First-principles data

tetragonal strontium nickel tungstate by mBJ → largest spin moment on one atom 1.800 μB [experiment: ordered moment = 1.9 μB (tetragonal B-site ordered double perovskite, for Ni, 1.5 K, neutron powder diffraction)]
Ge3 Mn1 S2 Se2 (Imm2, No. 44) by PBE → largest spin moment on one atom 4.315 μB
Bi2FeAlO6 (R-3), +2% biaxial strain in the (0001) plane by PBE → largest spin moment on one atom 3.976 μB, energy relative to the unstrained cell 8.683 meV/atom, mean in-plane stress, positive in tension 5.928 GPa
Co1 S6 Sr2 W1 (Fm-3m, No. 225), pressure: 2 GPa by rVV10 → largest spin moment on one atom 0.962 μB
C4 Gd2 Os1 (Ibam, No. 72) by PBE+U → largest spin moment on one atom 6.870 μB
Hg1 O14 P4 V2 (P-1, No. 2) by AM05 → largest spin moment on one atom 1.474 μB
MnNiAlO4 (Imma) by PBE+U → largest spin moment on one atom 4.280 μB
MgCo2Zn7O10 (P3m1) by r2SCAN → largest spin moment on one atom 2.640 μB
Eu1 O6 Pb1 Ti2 (I-42m, No. 121), in the BaEuTi2O6 lattice by AM05+U → largest spin moment on one atom 6.716 μB
Al1 Fe1 P2 S6, isolated sheet by RPBE+U → largest spin moment on one atom 2.968 μB
TiRuO4 (Pmn21), -2.25% uniaxial strain along [001] by PBEsol → largest spin moment on one atom 0.034 μB, energy relative to the unstrained cell 1.847 meV/atom, uniaxial stress, positive in tension -2.370 GPa
vanadyl molybdate (P4/n, No. 85), (001) biaxial strain, ε = -1.2% by HSE06 → largest spin moment on one atom 1.000 μB [experiment: unstrained VMoO5 (P4/n): ordered moment = 0.41 μB (for V, 2 K, neutron powder diffraction)]
MnF2 (P42/mnm), on the lattice of NiF2 by r2SCAN → largest spin moment on one atom 4.537 μB [experiment: unstrained MnF2 (rutile, P42/mnm): ordered moment = 5 μB (for Mn)]
ferric titanate (Cmc2_1, No. 36), [100] axis strained uniaxially by -3% by revPBE → largest spin moment on one atom 3.962 μB
Fe1 Na1 O6 Sn2 (C2/c, No. 15), ferromagnetic (001) planes stacked antiferromagnetically by LDA → largest spin moment on one atom 3.811 μB
Mg2FeCuSb2 (Pnma) by PBE → largest spin moment on one atom 2.150 μB